Calculated properties

Mn$_{2}$W$_{5}$ (space group C2/m), in the V$_{2}$W$_{5}$ lattice | r2SCAN | total magnetic moment per atom: 0.54 Bohr magnetons per atom
thiocarbamide (space group P2$_{1}$/c), pressurized to 2 GPa | LDA | directionally averaged hole effective mass (harmonic mean): 2.197 m0
In$_{4}$Bi$_{3}$PS$_{4}$ (space group Cm) | PBEsol | volume per atom: 27.3 Å³/atom
TaMo6 (space group Fmmm) | PET-MAD-S 1.6 (machine-learned potential) | Hill shear modulus: 95.10 GPa | Young's modulus (Voigt–Reuss–Hill average): 241.3 GPa | ΔE (vs. I4/mmm phase): 39.51 meV atom⁻¹ | Poisson's ratio (Voigt–Reuss–Hill average): 0.269 | polycrystalline P-wave velocity: 5.186 km s⁻¹ | shear sound speed (polycrystalline): 2.918 km s⁻¹
MgZnSnO$_{4}$ (space group Cm) | PBEsol | m$_{e}$*: 0.26 m0
C6H7FO3 (space group P1) | HSE06+D3 | length of lattice vector c: 6.043 angstrom | calculated density: 1.724 g/cm3 | mean nearest-neighbour (NN) spacing: 1.164 angstrom; vs experiment: a = 5.172, b = 5.281, c = 6.082 Å (150 K, X-ray diffraction, on the paper's own axes)
PbTa$_{5}$C$_{3}$Ge$_{3}$ (space group P3m1) | WC (remark: doubtful: it includes the strain energy of another functional's geometry) | ΔH$_{f}$: 0.22 eV/atom
Mg$_{3}$Sn$_{3}$Se$_{2}$Te$_{4}$ (space group C2/m) | PBEsol | volume per atom: 27.1 Å³/atom